{"compound": "Co3IrSi4", "space_group": "No. 146", "method": "DFT-PBE", "remark": "without LO-TO splitting", "maximum zone-center phonon frequency (no LO-TO splitting) [1/cm]": 421}
{"compound": "Ag5PS4Cl2", "space_group": "Amm2", "method": "DFT-PBEsol", "volume per atom [A^3/atom]": 20.5, "observed": "volume = 21.53 Å³/atom (diffraction)"}
{"compound": "Sn8CoAu", "space_group": "No. 21", "method": "DFT-PBE", "remark": "doubtful", "N(E) within ~0.2 eV of EF [states/eV per atom]": 0.428}
{"compound": "CuTa", "space_group": "No. 221", "method": "LAK", "volume per atom [A^3/atom]": 15.5}
{"compound": "MgGeN2", "space_group": "No. 160", "method": "PBE+D3", "c33 [GPa]": 282.1, "c44 [GPa]": 44.24}
{"compound": "AlAuSe2", "space_group": "No. 156", "method": "DFT-PBE", "heat of formation [eV per atom]": -0.34}
{"compound": "WTaSi4", "space_group": "No. 12", "system": "+2.4% biaxial (010) strain at constant perpendicular cell length", "method": "DFT-PBE", "calculated energy band gap [eV]": 0.00}
{"compound": "NbAlPbLaO6", "space_group": "No. 216", "system": "-3% biaxial strain parallel to (001)", "method": "DFT-r2SCAN", "volume per atom [A^3/atom]": 11.7}